Computed values

r2SCAN+rVV10 predicts that SnIr2O6 (P42/mnm) has a largest local moment of 0.22 Bohr magnetons, a spontaneous magnetization of 0.00 T and an energy gain of the FM state over the most stable alternative spin configuration of -13 meV per magnetic atom.
r2SCAN+U gives calcium ferrate(IV) (CaFeO3) (R-3c) a largest local moment of 3.50 Bohr magnetons, a spontaneous magnetization of 0.87 T, a magnitude of the spin polarization at the Fermi level of 100 % and an energy gain of the FM state over the most stable alternative spin configuration of 11 meV per magnetic atom. Experiment gives CaFeO3 (Pnma) an ordered moment of 3.5 μB (for Fe, the larger of two Fe moments, in a spiral model, at 15 K, by neutron diffraction, on a powder).